Computed values

VSeS in Pm, on the lattice of TaSeS by HSE06+D3(BJ) => magnetization M 0.35 μ_B/atom
Sn2Ca4S3O5 in Pm, (001) in-plane biaxial strain of -0.5% by HSE => largest Ca–ligand distance in the first coordination shell 2.766 Å, relative change in the (001) interplanar spacing 0.391 %
W5Ti4 in I4/mmm by r2SCAN-L => electronic density of states near the Fermi level (within about 0.2 eV) 1.253 states/eV per atom
Ag6Si2O7 in P2/c, under uniaxial strain of +3% in the [010] direction by r²SCAN => unit cell dimension a 7.880 Å, length of lattice vector b 5.446 Å, lattice parameter c 10.49 Å, volumetric mass density 6.635 g/cm^3, mean distance to the closest neighbouring atom 1.875 Å, shortest center-to-vertex distance in the Ag coordination polyhedron 2.173 Å [lab value: unstrained Ag6Si2O7 (monoclinic, P2/c): density = 6.58 g/cm³ (single crystal)]
C4H16B5NO11 in P1, -1.5% biaxial strain in the (001) plane by r2SCAN+D3(BJ) => mean atomic volume 9.0 Å^3/atom [lab value: unstrained C4H16B5NO11 (P1): volume = 9.50 Å³/atom (120 K, diffraction)]
PbCa3H2 in Cmcm by HISS => Debye temperature from elastic constants 302.7 K
ZnCaSrP2 in Cmc21, (001) in-plane biaxial strain of -1% by PBEsol+D3(BJ) => calculated E_gap 0.82 eV
NiAg8 in I4/mmm by DFT-LDA (remark: doubtful: it includes the strain energy of another functional's geometry) => formation energy per atom 0.08 eV per atom